Computed values

| Formula | Symmetry | Case | Theory | Result | measured |
|---|---|---|---|---|---|
| orthorhombic Hf$_{3}$NbCN$_{3}$ | Pmmm, orthorhombic | - | MS0 | mean atomic volume 11.4 Å3/atom | - |
| orthorhombic GaAl$_{2}$N$_{3}$ | Imm2, orthorhombic | -0.75% uniaxial strain along [001] | r2SCAN | longest Ga–neighbour distance in the first coordination sphere 1.960 Å; mean lateral strain ε$_{lat}$ 0.262 % | - |
| tetragonal Na$_{2}$BaP$_{2}$ | I4/mmm, tetragonal | - | PET-MAD-S 1.6 (machine-learned potential) | mean atomic volume 24.7 Å3/atom | - |
| cubic BaFeO$_{3}$ | Pm-3m, cubic | +2.4% biaxial strain in the (111) plane | r2SCAN | unit-cell parameter a 3.989 Å; mass density 6.317 g cm⁻³; average nearest-neighbor distance ⟨d$_{NN}$⟩ 2.153 Å; minimum first-shell distance around Fe 1.994 Å; longest Fe–neighbour distance in the first coordination sphere 1.994 Å; out-of-plane strain ε$_{⊥}$ for the (111) orientation -1.087 % | unstrained BaFeO3 (cubic perovskite, Pm-3m): a = 3.97 Å (powder); unstrained BaFeO3 (perovskite type): density 6.303 g/cm³ (X-ray cell volume) |
| orthorhombic Ag$_{10}$PtAu | Fmmm, orthorhombic | +3% biaxial strain in the (100) plane, other dimensions held | HSE06 | calculated band gap 0.00 eV | - |
| monoclinic ordered ZnGeP$_{1.5}$Sb$_{0.5}$ | C2, monoclinic | -1.2% uniaxial strain along [010] | r2SCAN | frequency of the lowest Γ-point optical mode (negative values denote imaginary frequencies) 82.20 1/cm | - |
| trigonal CsScSe$_{2}$ | P-3m1, trigonal | - | GW (G0W0@HSE06) | calculated direct band gap 3.177 eV | - |
| tetragonal CuInSnS$_{4}$ | I-4, tetragonal | - | TASK | calculated band gap 1.51 eV | CuInSnS4 (I-4): band gap 1.4 eV (nanostructure, UV-vis absorption) |